DFT results

At the WC level, wurtzite InP shows a calculated electronic band gap of 0.4 eV. In experiments on InP (P63mc), the band gap is 1.42 eV (nanostructure, 300 K, photoluminescence).
According to WC, Sn2GePb (space group Pm) has a calculated electronic band gap of 0.0 eV.
At the PBE0@PBE level, SrCaHf2O6 (space group Pmm2) shows a calculated electronic band gap of 6.5 eV.
According to PBEsol, In2Ga3AlSb6 (space group P3m1) (+1% biaxial strain in the (0001) plane) has a calculated electronic band gap of 0.0 eV.
According to HSE06@PBE, BeLa2Sb2Te (space group P-6m2) has a calculated electronic band gap of 1.3 eV.
According to B3LYP, Be₃CdS₂Te₂ (space group R3m) has a calculated electronic band gap of 2.6 eV.
At the PBEsol level, AgCuO (space group Cmme) shows a calculated electronic band gap of 0.3 eV.
According to PBE, ScV₃As₅ (space group P-62m) has a calculated electronic band gap of 0.0 eV.
According to r2SCAN, Cu₃Sn (space group P6₃/mmc) (+3% strain along [1-100], no Poisson relaxation) has a calculated electronic band gap of 0.0 eV. In the lab, unstrained Cu3Sn (phase not stated) shows a band gap of 0 eV (a metal, no gap).
According to HSEsol, ordered CdS₀.₂₅Se₀.₇₅ (space group R3m) has a calculated electronic band gap of 1.4 eV.
According to r2SCAN, HgAsNI2 (space group Amm2) (at 6 GPa) has a calculated electronic band gap of 0.9 eV.
According to PBEsol, LiCuPbN2 (space group P-4m2) has a calculated electronic band gap of 0.0 eV.
At the HSE06@PBE level, Na₄BaS₂Br₂ (space group P4/mmm) (lattice fixed to that of Na₄BaS₂I₂) shows a calculated electronic band gap of 3.0 eV.
At the HSE06 level, ordered SnTe₀.₅Se₀.₅ (space group Pmc2₁) (lattice fixed to that of Ge₂TeSe) (remark: doubtful: a control may not isolate what it is meant to, or may not be quite as described) shows a calculated electronic band gap of 0.0 eV.
According to LDA, YGaAl₂N₄ (space group Pm) (lattice fixed to that of InGaAl₂N₄) has a calculated electronic band gap of 2.3 eV.
According to r2SCAN+SOC, Th₃Al₂ (space group P4/mbm) (+3% equibiaxial strain in (001)) has a calculated electronic band gap of 0.0 eV. When unstrained Th3Al2 (tetragonal, P4/mbm) is measured, the band gap is 0 eV (a metal, no gap).
At the GW (G0W0@PBE) level, ZrSi₅C₆ (space group P3m1) shows a calculated electronic band gap of 1.4 eV.
According to PBE+D3(BJ), Ga4Se3S (space group P3m1) has a calculated electronic band gap of 0.9 eV.
According to PBE0@PBE, sphalerite ZnTe has a calculated electronic band gap of 2.6 eV. As measured, it has a band gap of 2.26 eV (298 K).
According to HSE06, GaN (space group Fmm2) (at 1.5 GPa) has a calculated electronic band gap of 1.8 eV. As measured, GaN (hexagonal (C6v)) at ambient pressure has a band gap of 3.5 eV (single crystal, direct).
According to PBE0, Sr₃PCl₃ (space group Pm-3m) (lattice fixed to that of Ca₃PCl₃) has a calculated electronic band gap of 2.5 eV.
According to r2SCAN, YAu₂Si₂ (space group I4/mmm) has a calculated electronic band gap of 0.0 eV.
According to MS2, low-temperature monoclinic BaBiO₃ (space group P2₁/c) (remark: doubtful: the gap is so narrow that the bands may be crossed or inverted) has a calculated electronic band gap of 0.1 eV.
According to PBE, HfWN₂ (space group P-6) (+2.25% equibiaxial strain in (0001)) has a calculated electronic band gap of 0.0 eV.
At the r2SCAN level, Pb3C2Ge (space group P3m1) (at 1 GPa) shows a calculated electronic band gap of 0.0 eV.
At the HSE06@PBE level, ordered In₀.₇₅Ga₀.₂₅P₀.₅As₀.₅ (space group Cm) (+4.5% equibiaxial strain in (001)) (remark: doubtful: the step to a band edge, which was taken from another method's bands, may not hold here) shows a calculated electronic band gap of 0.0 eV.
According to PBEsol, ZnHfP₂ (space group R3m) (pressurized to 2 GPa) has a calculated electronic band gap of 0.5 eV.
According to PBEsol, ordered Si₀.₅Ge₀.₁₂₅Sn₀.₃₇₅ (space group Cmm2) (-0.8% equibiaxial strain in (001)) has a calculated electronic band gap of 0.0 eV.
At the r2SCAN+rVV10 level, TaAs (space group P6₃/mmc) shows a calculated electronic band gap of 0.0 eV.
At the HSE06@PBE level, MgSiO3 (space group Cm) shows a calculated electronic band gap of 3.6 eV. Experiment gives MgSiO3 (enstatite, Pbca) a band gap of 8.8 eV (300 K, normal-incidence specular reflectance).
At the PBE0@PBE level, NaAgCl₂ (space group P4/mmm) (+2.4% equibiaxial strain in (110)) shows a calculated electronic band gap of 3.5 eV.
At the PBEsol level, NbCrSi (space group P-62m) (-0.8% uniaxial strain along [11-20]) shows a calculated electronic band gap of 0.0 eV.